First-principles data

According to Boltzmann equation in PET-MAD, on a structure that the potential relaxed and DFT didn't, PbAl2O4 (lead aluminate) [Ama2] (temperature: 300) has a MLIP-BTE ⟨κ_lat⟩ at room temperature of 2.38 W m⁻¹ K⁻¹, a largest principal value of the lattice thermal conductivity tensor at room temperature (machine learning interatomic potential, phonon BTE) of 3.13 W m⁻¹ K⁻¹, a lattice thermal conductivity along the least conductive direction at room temperature (BTE, machine-learned potential) of 1.99 W m⁻¹ K⁻¹, a ratio of largest to smallest principal lattice thermal conductivity at room temperature from the phonon Boltzmann equation with a machine-learnt potential of 1.58, an isotopically pure mean κL at room temperature (MLIP, BTE) of 2.39 W m⁻¹ K⁻¹ and a mean relative phonon linewidth at room temperature (BTE, machine-learning potential) of 2.82 %.
At the hybrid DFT (HSE06) level, Ca2PtO4 (calcium platinum oxide) [Pbca] shows a HSE06 BTE lattice thermal conductivity κL in the best-conducting direction at room temperature of 5.06 W m⁻¹ K⁻¹.
At the phonons at Γ and the response to a field (r²SCAN+rVV10) level, HgTe6 [C2] shows a relative permittivity εr (static, AMSET input) of 37.9 and an effective polar optical phonon energy of 11 meV.
According to r²SCAN with the coupling to phonons, MgMo2N3 (magnesium molybdenum nitride) [P63/mmc] has a Sommerfeld constant γ from r2SCAN of 3.72 mJ/(mol K²).
According to r²SCAN+rVV10, the (110) surface of MgAlNOF6 [Ima2] has a surface energy per unit area of 0.7 J m-2.
According to DFT (r2SCAN), TiNb3N4 (titanium niobium nitride) [Pm-3m] has a net spin moment of 0.0 μB per atom.
According to DFT (r2SCAN), ZrMnCo4Zn2 [R-3m] has a K0 of 131 GPa.
At the r²SCAN+rVV10 level, Mg3H4O [Cmcm] shows a volume of 11 Å^3/atom.
According to DFT (r2SCAN), Zn2Pt2SnO8 (zinc platinum tin oxide) [Cmc21] has a calculated band gap of 1.8 eV.
According to r²SCAN+U, NiPd4O5 [Ama2] has a K0 of 175 GPa.
According to hybrid DFT (HSE06), MgSiAs2 (magnesium silicon arsenide) [C222] has a calculated smallest direct band-gap energy Eg,dir of 1.58 eV. As measured, MgSiAs2 (I-42d) has a band gap of 1.83 eV.
According to anisotropic Eliashberg theory in r²SCAN, ScNi2B2C (scandium nickel borocarbide) [I4/mmm] has a Tc (anisotropic Eliashberg, r2SCAN) of 24.2 K. When it is measured, the superconducting temperature is 15 K (approximate; metastable phase quenched from high temperature).